Computed values

CsHP2MoO9 (space group P21/c) was studied in DFT (r2SCAN), where its volume per atom equals 15.6 Å3/atom. Experimentally, CsHP2MoO9 (P21/c) has a volume of 15.16 Å³/atom (diffraction).

Within rVV10, C5H4N2O3S2 (space group P-1) is found to have a me* of 2.35 m_e.

Within hybrid DFT (HSE06), HfWMn4 (space group P-3m1) is found to have a volume per atom of 12.7 Å3/atom.

Within HSE12s, W2VSnS8 (space group Imm2) is found to have a highest spin magnetic moment among all atomic sites of 1.651 μ_B.

ZrV6Mn2 (space group C2/m) was studied in DFT (r2SCAN), where its elastic Debye temperature θD equals 363.2 K.

Within DFT (PBEsol), V5Ru2Fe (space group I4/mmm) is found to have a volume per atom of 12.5 Å3/atom.

Within DFT (PBEsol), MnPtCu2 (space group P4/mmm) is found to have a density of states N(E) averaged over approximately EF ± 0.2 eV of 0.335 states/eV per atom, a mean magnitude of the group velocity on the Fermi surface of 5.119 10⁵ m/s, a spin polarization near the Fermi level of -24.24 %, a highest spin magnetic moment among all atomic sites of 3.801 μ_B, a magnetocrystalline anisotropy K per atom (K > 0 for an easy axis) of -0.313 meV per atom and a Ku of -3.883 MJ/m³.

Cu4Hg2SiGeS4Se4 (space group P1) ((010) in-plane biaxial strain of -0.8%) was studied in DFT (r2SCAN), where its E_strained − E_unstrained equals 1.244 meV per atom and its mean in-plane normal stress in the tension-positive convention equals -1.064 GPa.

Within MACE-MPA-0 (machine-learned potential), Y6RuO12 (space group R-3) is found to have a GH of 60.71 GPa, a Young's modulus E in the Hill approximation of 158.7 GPa, an elastic stiffness coefficient c11 of 214.0 GPa, an elastic stiffness coefficient c12 of 110.6 GPa, an elastic stiffness coefficient c13 of 87.14 GPa and an elastic stiffness coefficient c33 of 233.6 GPa.

ScTe (scandium monotelluride) (space group P63/mmc) ((0001) in-plane biaxial strain of +1%) was studied in DFT (r2SCAN), where its volume per atom equals 25.6 Å3/atom. In the lab, unstrained ScTe (P63/mmc) shows a volume of 24.71 Å³/atom (293 K, diffraction).

Rh2CoIn (space group I4/mmm) was studied in vdW-DF2, where its formation enthalpy equals 0.00 eV per atom.

Within DFT (r2SCAN), Ga4AlP2As3 (space group Imm2) ((010) in-plane biaxial strain of -2.4%) is found to have a directional harmonic mean hole mass ⟨1/mh*⟩⁻¹ of 0.215 m_e, a median optical transition energy of 4.796 eV, an E_strained − E_unstrained of 14.47 meV per atom and a mean in-plane normal stress in the tension-positive convention of -4.426 GPa.

Within DFT (r2SCAN), Mo2Ni (space group I4/mcm) (+1.6% biaxial strain in (001), no Poisson relaxation) is found to have a density of states N(E) averaged over approximately EF ± 0.2 eV of 1.016 states/eV per atom, an E_strained − E_unstrained of 12.57 meV per atom and a mean in-plane normal stress in the tension-positive convention of 9.072 GPa.

MgZnLa2In2 (space group Immm) was studied in DFT (r2SCAN), where its density of states N(E) averaged over approximately EF ± 0.2 eV equals 0.868 states/eV per atom, its GH equals 27.76 GPa, its Young's modulus E in the Hill approximation equals 69.79 GPa, its Poisson's ratio (Voigt–Reuss–Hill average) equals 0.257, its polycrystalline longitudinal sound velocity equals 3.769 km s⁻¹ and its transverse acoustic velocity vT in polycrystalline form equals 2.156 km s⁻¹.

CuPtNi2Al2 (space group Amm2) (+1.6% uniaxial strain along [001], other dimensions held) was studied in DFT (PBEsol), where its calculated band-gap energy equals 0.00 eV.

Within HSEsol+SOC, C2H6Hg2O6S2 (space group C2/c) (external pressure of 4.5 GPa) is found to have a calculated band-gap energy of 4.21 eV.

Within MACE-MPA-0 (machine-learned potential), CaAu3Ga (space group I4mm) is found to have a bulk elastic modulus of 69 GPa.

Within rev-vdW-DF2, ZrMo2O8 (zirconium molybdate) (space group P-3m1) (-2% uniaxial strain parallel to [11-20]) is found to have a mean lateral strain ε_lat of 0.726 %.

Pd2Ni (space group Pnma) (FM state) was studied in DFT (r2SCAN), where its density of states N(E) averaged over approximately EF ± 0.4 eV equals 1.103 states/eV per atom, its spin polarization near the Fermi level equals -62.27 % and its highest spin magnetic moment among all atomic sites equals 0.987 μ_B.

Na2ZnBr4 (space group Cmmm) ((001) in-plane biaxial strain of -1%) was studied in hybrid DFT (HSE06) (remark: doubtful), where its directional harmonic mean hole mass ⟨1/mh*⟩⁻¹ equals 3.690 m_e.

Within LAK, WMo3CrC5 (space group Amm2) (remark: doubtful: it includes the strain energy of another functional's geometry) is found to have a formation enthalpy of 0.01 eV per atom.

Within hybrid DFT (HSE06), RbAu2PSe4 (space group I222) (+2.25% biaxial strain in the (001) plane) is found to have a me* of 0.36 m_e.

Within PBEsol+DMFT, CuAgIrBr6 (space group R3) (+2.4% biaxial strain in (0001), no Poisson relaxation) is found to have a largest screened d-shell local moment in the paramagnetic phase of 0.000 μ_B, a max. instantaneous d moment of 0.088 μ_B and a quasiparticle mass enhancement of 1.000.

LaSm3N4 (space group Pm-3m) (-3.6% uniaxial strain along [110], other dimensions held) was studied in DFT (PBEsol), where its total magnetic moment per atom equals 1.88 μB/atom.

C17H15PO4 (space group P1) was studied in DFT-LDA (remark: doubtful), where its me* equals 3.49 m_e.

Within PET-OMat-S (machine-learned potential), InSb3Se2Te4 (space group Imm2) is found to have a frequency of the lowest Γ-point optical mode (negative values denote imaginary frequencies) of -72.07 cm^-1.

Within PET-OMat-S (machine-learned potential), KFeO3 (space group Pm-3m) is found to have a bulk elastic modulus of 89 GPa.

Within DFT (r2SCAN), cubic TiS2 (space group Fd-3m) (-1% biaxial strain in the (110) plane) is found to have a volume per atom of 19.4 Å3/atom. When unstrained TiS2 (C2/m) is measured, the volume is 39.12 Å³/atom (diffraction).

Within GFN1-xTB (tight binding), Ga5NPAs3 (space group P1) (Cm atomic arrangement with 42% mixed pairs) is found to have a volume per atom of 21.0 Å3/atom.

Nb5Ru (space group P4/mmm) ((001) in-plane biaxial strain of -1%) was studied in DFT (r2SCAN), where its density of states N(E) averaged over approximately EF ± 0.2 eV equals 0.718 states/eV per atom, its E_strained − E_unstrained equals 4.212 meV per atom and its mean in-plane normal stress in the tension-positive convention equals -3.582 GPa.

Within PET-OMat-S (machine-learned potential), AgNi2IO6 (space group R3) (remark: not the ground state) is found to have a bulk elastic modulus of 119 GPa.

Within DFT (PBEsol), CsCrTe2 (space group R3m) (at 2 GPa) is found to have a relative volume variation of -4.797 %.